First-principles data

At the r2SCAN+rVV10 level, CsLaHgTe3 [Cmcm] shows a volume of 38.9 A^3/atom.

At the r²SCAN level, Cu2CdIn2Se5 [Cm] shows a volume of 25.4 A^3/atom.

At the revTPSS level, CuCo5S8 [#216] shows a volume of 14.7 A^3/atom.

According to r²SCAN, SrCa2P2 [P-3m1] has a volume of 28.6 A^3/atom.

According to r2SCAN+rVV10, TlPm3Te2 [#15] has a volume of 31.3 A^3/atom.

At the HSE06+D3 level, Sb2AsS2 [#12] shows a volume of 22.5 A^3/atom. As measured, Sb2AsS2 (C2/m) has a volume of 24.04 Å³/atom (diffraction).

According to r²SCAN, K2Ba2O3 [#12] has a volume of 24.3 A^3/atom.

At the r²SCAN level, YInS3 [#62] shows a volume of 21.1 A^3/atom.

According to r2SCAN+rVV10, Bi2Si3O9 [#176] has a volume of 13.5 A^3/atom.

At the r²SCAN level, Cs2Zn3S4 [#72] shows a volume of 25.7 A^3/atom.

According to r2SCAN+rVV10, zinc blende AlN has a volume of 10.4 A^3/atom. As measured, AlN (P63mc) has a volume of 10.43 Å³/atom (diffraction).

At the GGA-PBEsol level, Ti4MoTe4 [#87] shows a volume of 20.5 A^3/atom.

At the r²SCAN level, Fe4GeAs3 [Pm] shows a volume of 14.0 A^3/atom.

At the HSEsol level, Zn2TeS [#8] shows a volume of 23.3 A^3/atom.

According to r²SCAN, MgZn3S4 [#215] has a volume of 20.3 A^3/atom.

According to HSE06, Ca6ZrO8 [Fm-3m] has a volume of 14.5 A^3/atom.

At the r²SCAN level, AcVO3 [#221] shows a volume of 12.4 A^3/atom.

According to r²SCAN, CaBe13 [#226] has a volume of 9.6 A^3/atom.

According to GGA-PBEsol, ScPtAl [P-62m] has a volume of 17.2 A^3/atom.

According to r²SCAN, Lu2AsTe [#166] has a volume of 25.1 A^3/atom.

At the r²SCAN level, SrGeSe2 [#14] shows a volume of 28.5 A^3/atom.

At the r2SCAN+U level, TiSn2O4 [#135] shows a volume of 15.4 A^3/atom.

According to r2SCANh, Zn3Mo2O9 [#11] has a volume of 14.6 A^3/atom. Experiment gives it a volume of 14.68 Å³/atom (diffraction).

According to r2SCAN+rVV10, In2S3 [#70] has a volume of 22.6 A^3/atom. Measurements on In2S3 (R-3c) find a volume of 21.83 Å³/atom (diffraction).